First-principles data

With PET-OMat-S (machine-learned potential), we obtain for VAu [P4/mmm] a volume of 15.7 A^3/atom.

Calculations on CrNi3 [P63/mmc] with PBEsol (remark: not the ground state) yield a volume of 10.6 A^3/atom.

With SevenNet-0 (machine-learned potential), we obtain for Hg2Mg3Se5 [R3m] a volume of 28.5 A^3/atom.

With PBEsol, we obtain for PuIr2Si2 [P4/nmm] (+1.5% [110] uniaxial strain) (remark: not the ground state) a volume of 16.5 A^3/atom.

Calculations on Ti4Si3Ge [P2/m] with PBEsol yield a volume of 14.6 A^3/atom.

Calculations on La3Y3Pd8 [R3] with r2SCAN yield a volume of 22.1 A^3/atom.

Calculations on BaLaFeNbO6 [I-4] with WC yield a volume of 12.9 A^3/atom.

Calculations on InGaSTe [P3m1] with LDA yield a volume of 27.2 A^3/atom.

With r2SCAN, we obtain for Pd3Ir [P63/mmc] a volume of 14.8 A^3/atom.

Calculations on In2CS [I-42d] with SevenNet-l3i5 (machine-learned potential) yield a volume of 21.2 A^3/atom.

Calculations on GaLuO3 [R3m] with LDA yield a volume of 12.2 A^3/atom.

Calculations on K4CuAgSbBi [Cm] with PBEsol yield a volume of 33.1 A^3/atom.

With PBEsol, we obtain for ScRhSnAl4 [P4/mmm] a volume of 17.6 A^3/atom.

With PBEsol, we obtain for ScCo2Sn [P4/mmm] (P4/mmm site ordering, fraction of unlike pairs = 33%) a volume of 14.7 A^3/atom. In experiments on ScCo2Sn (Fm-3m), the volume is 14.81 Å³/atom (diffraction).

With PBEsol, we obtain for CrAs (chromium monoarsenide) [I41md] a volume of 13.8 A^3/atom. In experiments on CrAs (Pnma), the volume is 15.57 Å³/atom (diffraction).

Calculations on PuTl3 [Pm-3m] with HSE06 yield a volume of 27.1 A^3/atom.

Calculations on Ta5W4Mo [P4/mmm] (-1.5% [110] uniaxial strain) with r2SCAN yield a volume of 16.7 A^3/atom.

Calculations on Ga3N2As [I-4m2] with HSE06 yield a volume of 14.6 A^3/atom.

Calculations on HgPd2Ag [Fm-3m] with HSE06 yield a volume of 16.9 A^3/atom.

Calculations on TaPd7 [I4/mmm] with PBEsol yield a volume of 14.8 A^3/atom.

Calculations on Na2PbGe2Te4 [C2/m] with SevenNet-0 (machine-learned potential) yield a volume of 30.3 A^3/atom.

With rev-vdW-DF2, we obtain for CTl4Cl6O [R3m] a volume of 28.4 A^3/atom.

With PBEsol, we obtain for YGeTaO6 [P-31m] a volume of 12.2 A^3/atom.

Calculations on VTe2 [P-6m2] with rev-vdW-DF2 yield a volume of 26.0 A^3/atom. Experiment gives VTe2 (C2/m) a volume of 24.47 Å³/atom (diffraction).